DFT results

Crystal; Symmetry; Method; Result; measured
CsBiTe2; R-3m, no. 166; r²SCAN+rVV10; calculated bandgap energy 1.4 eV; -
Ti5AlBi3; P63/mcm, no. 193; DFT (r2SCAN); "G-modulus 60 GPa; Young modulus 151 GPa"; -
Sc2Ir2O7; Fd-3m, no. 227; DFT (r2SCAN); "highest magnetic moment on any atom 0.49 μB; μ_0M_s 0.19 T; Fermi-level spin polarization magnitude 98 %; energy change from FM to the most stable non-FM ordering 7 meV per magnetic atom"; -
monoclinic LaVO4; -; DFT (r2SCAN); average volume per atom 14 Å³ per atom; volume = 13.90 Å³/atom (293 K, diffraction)